PBEsol gives orthorhombic KCNTe [Pbcm] a density of 3.216 g/cm³, a mean distance to the nearest neighbour of 1.825 Å, a lattice constant a of 7.317 Å and a lattice constant c of 7.934 Å.
MS1 predicts that trigonal CsScMnI6 [P312] has a magnetic moment of 0.56 μB per atom.
SCAN gives cubic K3SeF [Pm-3m] (same cell size and shape as K3TeF) an electron effective mass of 0.32 electron masses.
DD-r2SCANH predicts that tetragonal ZnBr2 (zinc bromide) [I-42d] has a theoretical smallest direct gap of 5.868 eV.
PBEsol gives monoclinic Rb4ZnCdGeSn [Cm] (ordered Cm structure with 67% unlike-atom pairs) a volume of 37.0 Å³ per atom.
r2SCAN predicts that orthorhombic HgPb3S3Se [Pmmm] has a volume of 26.0 Å³ per atom.
Experimentally, CrB2 (P6/mmm) has a bulk modulus of 240.2 GPa (single crystal, 300 K, rectangular parallelepiped resonance). r2SCAN gives AlB2-type chromium diboride [P6/mmm] a bulk modulus of 245 GPa.
rVV10 gives monoclinic ZrSnSSe3 [Cm] ((100) plane strained biaxially by +1.6%) a density of states within about 0.2 eV of the Fermi level of 0.284 states/eV per atom, an energy relative to the unstrained cell of 3.686 meV/atom and a mean in-plane stress, positive in tension of 1.402 GPa.